Calculated properties

1. Mg4GaBi in R-3m, (11-20) surface, 4.7 Å film: DFT (PBEsol) E_vac − E_CBM 3.6 eV
2. γ-InSe, sheet, 1 ML: TPSS E_vac − E_CBM 4.3 eV [lab value: InSe (layered, R3m): electron affinity = 4.45 eV (few layers)]
3. Pb₃S₂Se in P3̄m1, (112̄0) surface, 8.4 Å thin film: rev-vdW-DF2 E_vac − E_CBM 3.4 eV
4. WMoSe₂Te₂ in Cm, sheet, 2-layer: DFT-LDA E_vac − E_CBM 4.1 eV
5. ScInAlN₃ in P3m1, (112̄0) surface, 9.4 Å thin film: revPBE E_vac − E_CBM 3.4 eV
6. GaPO4 in I-4, (100) surface, 4.9 Å film: PW91 E_vac − E_CBM 5.2 eV
7. In2AlP2As in Imm2, (100) surface, 4.2 Å film: r2SCAN meta-GGA E_vac − E_CBM 3.5 eV
8. Si₂CGe in Cm, (010) surface, 3.4 Å thin film: DFT (PBE) E_vac − E_CBM 4.0 eV
9. NaNO₂ in Imm2, (010) surface, 13.7 Å thin film: r2SCAN meta-GGA E_vac − E_CBM 4.3 eV
10. MgZnO₂ in R3̄m, (112̄0) surface, 9.0 Å thin film: DFT (PBEsol) E_vac − E_CBM 3.7 eV
11. ZrO2 in P42/nmc, (100) surface, 5.4 Å film: HSE06@PBE E_vac − E_CBM 1.5 eV [lab value: ZrO2 (phase not stated): electron affinity = 2.07 eV]
12. Hf₂SnS₃O₃, sheet: RPBE (remark: doubtful) E_vac − E_CBM 4.4 eV
13. ZrSe₂, sheet: PW91 E_vac − E_CBM 5.1 eV
14. HfZrO₄ in Pc, (010) surface, 15.2 Å thin film: DFT (PBEsol) E_vac − E_CBM 3.5 eV
15. CdSb in Pbca, (001) surface, 17.1 Å film: DFT (PBEsol) E_vac − E_CBM 4.0 eV
16. HfZrS₂Se₂ in Cm, sheet, 1 ML: PBE+D3(BJ) E_vac − E_CBM 5.1 eV